First-principles data

Formula  Symmetry  Case  Functional  Computed band gap [eV]  experiment
MoSSe  Cm  sheet, 2 layers  HSE06@PBE  1.7  MoSSe (P3m1): optical gap 1.78 eV (film, 1 layer, 0 K, photoluminescence of the neutral exciton)
AlSb  F-43m  -  PBE0@PBE  2.4  band gap 1.6 eV (zincblende, 0 K)
TiBiSc2O6  R3  -  GGA-PBE  0.2  -
hcp Zn(0001) slab  -  20.9 Å film  revPBE  0.0  bulk Zn (P63/mmc): band gap 0 eV (a metal, no gap)
CsPbBr3  I4/mcm  -  HSE06@PBE  2.5  -
2H-TaS2  -  sheet, 2 layers  AM05  0.0  -
ordered Cd0.5Zn0.5Se0.5Te0.5(11-20) slab  P3m1  8.6 Å film  HSE06@PBE  2.5  -
hawleyite (CdS)  -  (110) surface plane, 4.2 Å film  DFT-LDA  1.9  bulk CdS (sphalerite, F-43m): band gap 2.42 eV (298 K)